Crystal  Symmetry  System  Theory  Remark  Result  measured
GaAlO3  Pm-3m  -  r2SCAN  -  density of states within about 0.2 eV of the Fermi level 0.358 states/eV per atom; shear modulus (Hill average) 75.90 GPa; Young's modulus (Hill average) 201.0 GPa; elastic constant C11 293.9 GPa; elastic constant C12 138.5 GPa; elastic constant C44 74.73 GPa  -
Co₂Ge₄NiPd  Pm  -  PBE  -  density of states within about 0.2 eV of the Fermi level 0.319 states/eV per atom  -
HgSeSnTe  R3m  -  rVV10  -  density of states within about 0.2 eV of the Fermi level 0.431 states/eV per atom; mean Fermi velocity 6.856 10⁵ m/s  -
Cu₃Ir  Cmmm  -  r2SCAN  -  density of states within about 0.2 eV of the Fermi level 0.532 states/eV per atom; mean Fermi velocity 5.402 10⁵ m/s  -
Ge₂Si₄W₃  Fmm2  under biaxial strain of +0.8% in the (010) plane  PBEsol  doubtful  density of states within about 0.2 eV of the Fermi level 0.141 states/eV per atom  -
Rh  P6₃/mmc  -  AM05  -  density of states within about 0.2 eV of the Fermi level 1.457 states/eV per atom  -
Ga3N2As  Imm2  -  PBE  doubtful  density of states within about 0.2 eV of the Fermi level 0.049 states/eV per atom  -
α-SiZr  -  under biaxial strain of +1.5% in the (001) plane  r2SCAN  -  density of states within about 0.2 eV of the Fermi level 0.242 states/eV per atom; energy relative to the unstrained cell 7.559 meV/atom; mean in-plane stress, positive in tension 4.438 GPa  -
N₃Ru₂Zr  P3̄m1  -  PBEsol  -  density of states within about 0.2 eV of the Fermi level 0.613 states/eV per atom  -
BaO₃PbPd  Imm2  under 2.5 GPa  PBEsol  doubtful  density of states within about 0.2 eV of the Fermi level 0.123 states/eV per atom  -
AgAu₆In₂Pd  P3m1  -  vdW-DF2  doubtful  density of states within about 0.2 eV of the Fermi level 0.335 states/eV per atom  -
CuZnTe2  Pmc21  -  rSCAN  -  density of states within about 0.2 eV of the Fermi level 0.568 states/eV per atom  -
BiCsLa  I4/mmm  -  LAK  -  density of states within about 0.2 eV of the Fermi level 0.474 states/eV per atom  -
Ag₃Cu₃Sn₂  Pmm2  sheared by +0.75% between the [010] and [100] axes  PBE  -  density of states within about 0.2 eV of the Fermi level 0.282 states/eV per atom; energy relative to the unstrained cell 0.125 meV/atom; shear stress 0.300 GPa  -
Mo₄NbTa  F4̄3m  -  r2SCAN  -  density of states within about 0.2 eV of the Fermi level 1.029 states/eV per atom  -
stannite Cu₂MnS₄Sn  I4̄2m  under biaxial strain of +1.5% in the (100) plane  PBE  -  density of states within about 0.2 eV of the Fermi level 0.112 states/eV per atom; spin polarisation near the Fermi level 18.66 %; largest spin moment on one atom 4.128 μB; energy relative to the unstrained cell 1.681 meV/atom; mean in-plane stress, positive in tension 0.935 GPa  Cu2MnS4Sn (I-42m): ordered moment 4.28 μB (for Mn, at 2 K, by neutron diffraction, on a single crystal)
CsCl-type MgPd  Pm3̄m  -  LDA  -  density of states within about 0.2 eV of the Fermi level 0.421 states/eV per atom  -
Sn  Fm3̄m  uniaxial strain ε = +2.4% along [111]  PW91  -  density of states within about 0.2 eV of the Fermi level 0.530 states/eV per atom; mean Fermi velocity 14.84 10⁵ m/s  -
ReS₂TaTe₂  P3m1  -  rev-vdW-DF2  -  density of states within about 0.2 eV of the Fermi level 0.877 states/eV per atom  -
rutile O₂W  -  -  LDA (VWN)  doubtful  density of states within about 0.2 eV of the Fermi level 0.247 states/eV per atom  -
Bi₂GaTl  P4/mmm  -  PBE  -  density of states within about 0.2 eV of the Fermi level 0.472 states/eV per atom  -
CdMn₂NiSb₂  R3m  -3% (101̄0) biaxial strain, out-of-plane dimension fixed  PBEsol  -  density of states within about 0.2 eV of the Fermi level 0.550 states/eV per atom; spin polarisation near the Fermi level -18.61 %; largest spin moment on one atom 3.707 μB; mean in-plane stress, positive in tension -4.918 GPa  -
AsMnRu  P6̄2m  -  r2SCAN  -  density of states within about 0.2 eV of the Fermi level 0.263 states/eV per atom; spin polarisation near the Fermi level -53.60 %; largest spin moment on one atom 3.767 μB  -
Sn2HgSeTe2  P-3m1  -0.5% biaxial strain in the (0001) plane  PBE  -  density of states within about 0.2 eV of the Fermi level 0.391 states/eV per atom; mean in-plane stress, positive in tension -0.261 GPa  -
AuPt  P6̄m2  -  revPBE  doubtful  density of states within about 0.2 eV of the Fermi level 0.535 states/eV per atom  -
AlGaS₃  Imma  -  PBE  -  density of states within about 0.2 eV of the Fermi level 0.108 states/eV per atom  -
CuNi₂Ru  R3m  -  PBEsol  -  density of states within about 0.2 eV of the Fermi level 1.313 states/eV per atom; mean Fermi velocity 2.501 10⁵ m/s; spin polarisation near the Fermi level -12.66 %; largest spin moment on one atom 0.268 μB; Drude plasma energy (mean over directions) 5.391 eV; Drude plasma energy (in the basal plane) 6.095 eV  -
PdSi₄TiZr₂  Pm  -  PBE  -  density of states within about 0.2 eV of the Fermi level 0.539 states/eV per atom  -
Al₂LiRh  Fm3̄m  -  PBEsol  -  density of states within about 0.2 eV of the Fermi level 0.369 states/eV per atom; mean Fermi velocity 8.198 10⁵ m/s  -
AlP₃Sc₂  P6̄m2  under 5 GPa  RPBE  -  density of states within about 0.2 eV of the Fermi level 0.183 states/eV per atom  -
BaCrSb₂  I4/mmm  -  PBE  -  density of states within about 0.2 eV of the Fermi level 0.764 states/eV per atom; largest spin moment on one atom 3.283 μB  -
O₃Re  P6₃22  under biaxial strain of -1.5% in the (0001) plane  PBEsol  -  density of states within about 0.2 eV of the Fermi level 0.219 states/eV per atom; energy relative to the unstrained cell 4.792 meV/atom; mean in-plane stress, positive in tension -4.559 GPa  -